BeCuKSe4Si [Ama2, #40] by DFT-HSE06 → calculated least direct gap 2.35 eV
K2MoGe2 [R-3] by DFT-r2SCAN → magnetic moment 0.0 μB per atom
CNb3P2 [P63/mmc, #194] by r2SCAN+rVV10 → formation energy -1.0 eV per atom
Ge2NbSb2Zr [P4mm, #99] by DFT-r2SCAN → density 7.88 g/cm³, energy above competing phases 1 meV/atom, cohesive energy 4.67 eV/atom, states at Fermi level 0.28 per eV per atom
As2Cu2Li2Sc [R-3m, #166] by DFT-r2SCAN → phonon-limited resistivity at 300 K along the best direction in r2SCAN 41.28 μΩ cm, ratio of the highest to the lowest resistivity by direction in r2SCAN 1.15, phonon-limited resistivity at 77 K by Ziman's formula in r2SCAN 8.55 μΩ cm, rise of the phonon-limited resistivity with temperature at 300 K in r2SCAN 0.354 % per K, Drude lifetime of the electrons at 300 K in r2SCAN 7.7 fs, plasma energy in r2SCAN 3.84 eV
LiS7SiY3 [P63, #173] by DFT-r2SCAN → calculated least direct gap 2.76 eV
F6PbRa [R-3, #148] by DFT-HSE06 → calculated least direct gap 5.53 eV
AgSeTl [Cmce, #64] by r2SCAN+rVV10 → volume 25 Å³ per atom; vs measured: AgSeTl (Pnma): volume 25.11 Å³/atom (diffraction)
NiO [Fm-3m] by harmonic phonons (r2SCAN+U, with PBEsol+U's Born charges) → lowest optical phonon at Γ (negative if imaginary) by r2SCAN+U 380 cm⁻¹, highest phonon at Γ without the LO shift by r2SCAN+U 395 cm⁻¹, lowest phonon among the waves that double the cell (negative if imaginary) by r2SCAN+U 182 cm⁻¹, most imaginary phonon (negative, or 0 if there is none) by r2SCAN+U 0 cm⁻¹, top of the phonon spectrum by r2SCAN+U 577 cm⁻¹, mean phonon frequency by r2SCAN+U 325 cm⁻¹; vs measured: highest zone-centre phonon 399 cm⁻¹ (at room temperature, by infrared reflectivity, on a single crystal)
GaSiY [P-6m2, #187] by r2SCAN+rVV10 → volume 19 Å³ per atom
MAX-phase InNZr2 by r2SCAN+rVV10 → volume 17 Å³ per atom
LaCdIn [P-62m] by DFT-r2SCAN → density 7.25 g/cm³, energy above competing phases 51 meV/atom, cohesive energy 3.04 eV/atom, states at Fermi level 0.15 per eV per atom
AsB5Ca [P4mm, #99] by DFT-r2SCAN → width of the hyperbolic range of photon energy 0.94 eV, chroma C* 8, lightness L* 70, redness a* 0.00, yellowness b* 8, least plasma energy over polarisations 2.76 eV
CuPt-ordered GaAs0.5P0.5 [R3m, #160] by r2SCAN with spin-orbit coupling → split-off energy of the valence edge in r2SCAN 0.233 eV, spin splitting at the valence edge in r2SCAN 0.000 meV, Rashba coefficient of the valence edge in r2SCAN 0.01 eV Å, spin splitting at the conduction edge in r2SCAN 0.000 meV, Rashba coefficient of the conduction edge in r2SCAN 0.06 eV Å
Pb3Sb2Te2S4 [R-3m] by r2SCAN+rVV10 → magnetic moment 0.0 μB per atom
HgPb2 [I4/mmm] by DFT (LDA) → density 12.84 g/cm³, states at Fermi level 0.39 per eV per atom; vs measured: HgPb2 (leadamalgam, I4/mmm): density 11.98 g/cm³ (from X-ray cell)
AuFeSe2 [I-42d, #122] by DFT-r2SCAN → magnetic moment 0.0 μB per atom
AgSTl [Pnma, #62] by DFT-HSE06 → volume 25 Å³ per atom
Lu(TeO3)F [P21/m] by DFT-r2SCAN → magnetic moment 0.0 μB per atom
O6TaYZr [Cc, #9] by DFT-r2SCAN → hole mass in the lightest direction 0.68 mₑ, density-of-states mass of the holes 4.13 mₑ, holes' distance to the next band at their edge 0.40 eV, holes' least distance to the next band, among the states near their edge 0.27 eV, distance from the holes' edge to the other spin's 0.00 eV
K2PdTe2 [Immm] by a fit to the RPA's screening (on r2SCAN's bands) → inverse range of the screening 1.10 Å⁻¹
ordered PdHg0.5Zn0.5 [I4/mmm, #139] by DFT-PBEsol → phonon-limited resistivity at 300 K 4 μΩ cm
BLaSi2Tc2 [P4/mmm, #123] by PBEsol, Reuss's bound at 300 K → Reuss bulk modulus at 300 K by PBEsol 160.5 GPa
wurtzite-derived N3PZn2 by r2SCAN, harmonic → lowest optical phonon at Γ (negative if imaginary) by r2SCAN 131 cm⁻¹, highest phonon at Γ without the LO shift by r2SCAN 991 cm⁻¹, lowest phonon among the waves that double the cell (negative if imaginary) by r2SCAN 108 cm⁻¹, most imaginary phonon (negative, or 0 if there is none) by r2SCAN 0 cm⁻¹, top of the phonon spectrum by r2SCAN 1095 cm⁻¹, mean phonon frequency by r2SCAN 467 cm⁻¹